Computed values

compound; symmetry; system; theory; volume per atom [Å³/atom]; measured
C4GeSi4Sn; Cm, no. 8; -; HISS; 12.8; -
titanium gallium carbide (Ti3GaC); Pm-3m, no. 221; -; SCAN+rVV10; 14.1; -
Na2AcYS4; P2/m; at 6 GPa; PET-MAD-S 1.6 (machine-learned potential); 22.2; -
cadmium zinc telluride (CdZn2Te3); P3m1, no. 156; at 1.5 GPa; Stillinger-Weber (force field); 29.3; -
Al4CO4; Cmc21, no. 36; +1.5% uniaxial strain along [001]; CHGNet 0.3.0 (machine-learned potential); 12.7; unstrained Al4CO4 (Cmc21): volume = 12.46 Å³/atom (diffraction)
ZrTi2Ni3Si3; P3m1; -; PBEsol; 14.7; -
Ca4La4IrRu; I4/mmm; -; PET-OMat-S (machine-learned potential); 36.8; -
Al2CdGeN4; I-42m, no. 121; -; PBEsol; 11.7; -
Mo2RhAg; Pmmm; -; PET-OMat-S (machine-learned potential); 15.6; -
Ag2BaHfSSe3; P1, no. 1; -; PBEsol; 26.3; -
YHfTiIr2; F222; -; PBEsol; 20.0; -
CSi; Cmmm, no. 65; -; PBEsol+D3; 14.5; CSi (R3m): volume = 10.36 Å³/atom (diffraction)
Mo; Fddd, no. 70; -; TM; 15.9; Mo (Im-3m): volume = 15.59 Å³/atom (diffraction)
Heusler Cu2InZr; -; -; HSE06; 16.5; volume = 16.15 Å³/atom (diffraction)
Sr3Ca3CoCu2Al3; Cm; -; r2SCAN; 30.9; -
sodium gadolinium selenide (NaGdSe2); R-3m, no. 166; -; PBEsol; 25.4; -
lutetium indium selenide (LuInSe2); R3m, no. 160; -; PET-OMat-S (machine-learned potential); 28.0; -
ordered Mg0.75Hg0.25Se; R-3m, no. 166; -; LDA; 20.9; -
intermetallic IrPd7; Fm-3m, no. 225; -; r2SCAN+SOC; 14.8; -
CdO; I4/m; -; HSE06; 19.3; CdO (Fm-3m): volume = 12.94 Å³/atom (diffraction)
zircon-type LuO4V; -; +1.2% uniaxial strain along [001]; PBEsol; 12.7; unstrained LuO4V (I41/amd): volume = 12.80 Å³/atom (298 K, diffraction)
C2SiTi; Pmn21, no. 31; -; PBEsol; 11.6; -
Ba2ZnGe; Amm2; -; MS2; 33.8; -
intermetallic Ti2W5; R-3m, no. 166; -; r2SCAN; 15.8; -